Calculated properties

ilmenite-type MnGeO₃, +2.4% biaxial strain in the (0001) plane
functional: PET-OMat-S (machine-learned potential)
atomic volume: 11.3 Å³ per atom
experimental value: unstrained MnGeO3 (Pbca): volume = 12.20 Å³/atom (diffraction)

Cd₃ZnTe₂Se₂ (Cmm2), +1.5% uniaxial strain along [010]
functional: LDA
me*: 0.05 m_0

ordered NaIn₀.₅Al₀.₅ (F-43m)
functional: LDA
N(E) within ~0.2 eV of EF: 0.215 states/eV per atom
⟨vF⟩: 6.553 10⁵ m/s

chalcopyrite AgAlSe₂, -1.5% biaxial strain in the (100) plane
functional: PBE
unit cell dimension c: 10.96 Å
density: 4.867 g/cm^3
avg. NN distance rNN: 2.479 Å
minimum first-shell distance around Ag: 2.668 Å
longest center-to-vertex distance in the Ag coordination polyhedron: 2.671 Å
perpendicular strain ε⊥ along the (100) normal: 1.896 %
experimental value: unstrained AgAlSe2 (I-42d): a = 5.95, c = 10.71 Å (experiment); unstrained AgAlSe2 (chalcopyrite, I-42d): density = 5.07 g/cm³ (X-ray)